Crystal, Symmetry, experiment, Theory, Birefringence Δn, Optical refractive index
ordered Mg0.8Hg0.2S, Cmc2_1, -, "r²SCANh, of the electrons alone, at long wavelengths", 0.027, 2.059
rhombohedral lead niobate, R3m, "refractive index 2.476 (changbaiite, at 589 nm, along c)", "r²SCANh, of the electrons alone, at long wavelengths", 0.003, 2.279
Ba2AlV2F11, P3_2, -, "HSE06, on the structure from r²SCAN+U, of the electrons alone, at long wavelengths", 0.006, 1.519
BeCdSi2As4, I-4, -, "r²SCANh, of the electrons alone, at long wavelengths", 0.042, 3.162
Al2Ge2O7, C2/c, -, "r²SCAN, of the electrons alone, at long wavelengths", 0.022, 1.721
AlTi2O5, Cmcm, -, "HSE06, on the structure from r²SCAN+U, of the electrons alone, at long wavelengths", 8.242, 6.229
CaYO(BO3), Pnma, -, "r²SCAN, of the electrons alone, at long wavelengths", 0.046, 1.771
BaO3, Aea2, -, "PBE0, of the electrons alone, at long wavelengths", 0.072, 1.659
Zr5Ti7O24, Pc, -, "r²SCANh, of the electrons alone, at long wavelengths", 0.175, 2.325
BaSi4O9, P-6c2, -, "r²SCAN0, of the electrons alone, at long wavelengths", 0.022, 1.620
ordered In0.25Ga1.75O3, P-1, -, "r²SCANh, of the electrons alone, at long wavelengths", 0.042, 1.907
In2SiO5, Pnnm, -, "HSE06, of the electrons alone, at long wavelengths", 0.035, 1.732
RaSrZr2O6, P4/mmm, -, "r²SCANh, of the electrons alone, at long wavelengths", 0.001, 2.048
ZnGa2GeN4, I-42m, -, "r²SCAN, of the electrons alone, at long wavelengths", 0.005, 2.358
potassium strontium sulfate (K2Sr(SO4)2), R-3m, "refractive index 1.569 (kalistrontite, at 589 nm)", "r²SCAN, of the electrons alone, at long wavelengths", 0.022, 1.576
olivine lithium nickel phosphate, -, "refractive index 1.709 (single crystal, at 632.8 nm, middle principal value, Brewster angle)", "HSE06, on the structure from r²SCAN+U, of the electrons alone, at long wavelengths", 0.024, 1.727
Gd3Y13O24, P1, -, "HSE06, on the structure from r²SCAN, of the electrons alone, at long wavelengths", 0.001, 1.894
Sb2TeS2, R3m, -, "r²SCAN, of the electrons alone, at long wavelengths", 1.392, 4.537
wolframite-type zinc tungsten oxide, -, "refractive index 2.19 (single crystal, at 633 nm)", "r²SCANh, of the electrons alone, at long wavelengths", 0.148, 2.145
HfSi2O6, C2/c, -, "r²SCAN, of the electrons alone, at long wavelengths", 0.047, 1.711
CaLaCrTiO6, Pc, -, "HSE06, on the structure from r²SCAN+U, of the electrons alone, at long wavelengths", 0.009, 2.225
InGaS3, P61, -, "r²SCANh, of the electrons alone, at long wavelengths", 0.039, 2.281
LiNbO3-type lithium metatantalate, -, "size of the birefringence 0.002 (stoichiometric composition), refractive index 2.1834 (single crystal, at 600 nm)", "r²SCANh, of the electrons alone, at long wavelengths", 0.001, 2.097
barium zinc divanadate (BaZnV2O7), P2_1/c, -, "r²SCAN+U, of the electrons alone, at long wavelengths", 0.139, 1.929